DFT results

orthorhombic BiTaF8 [Cmmm, No. 65], at 1.5 gigapascals
functional: SevenNet-0+D3(BJ) (machine-learned potential)
volume per atom: 13.3 Å3/atom

GeSi7 [R3m], -0.8% biaxial strain in the (0001) plane
functional: Tersoff (force field)
volume per atom: 20.1 Å3/atom

cubic KRbCo2F6 [Fm-3m, No. 225]
functional: PBEsol
volume per atom: 13.3 Å3/atom

monoclinic TiIrSe4 [P2/m, No. 10]
functional: rVV10
volume per atom: 21.8 Å3/atom

rhombohedral CuAsSe2 [R3m, No. 160]
functional: SevenNet-0 (machine-learned potential)
remark: doubtful: it relaxed to a cell whose proportions differ from the given one's by over 8%
volume per atom: 24.8 Å3/atom

rhombohedral Al2NP [R3m, No. 160]
functional: vdW-DF-cx
volume per atom: 15.3 Å3/atom

hcp Hf [P6_3/mmc, No. 194]
functional: r2SCAN
volume per atom: 22.5 Å3/atom
measured: volume 22.35 Å³/atom (diffraction)

Zn4InGaO7 [P63/mmc], +1.2% biaxial strain in the (0001) plane
functional: PET-OMat-S (machine-learned potential)
volume per atom: 12.5 Å3/atom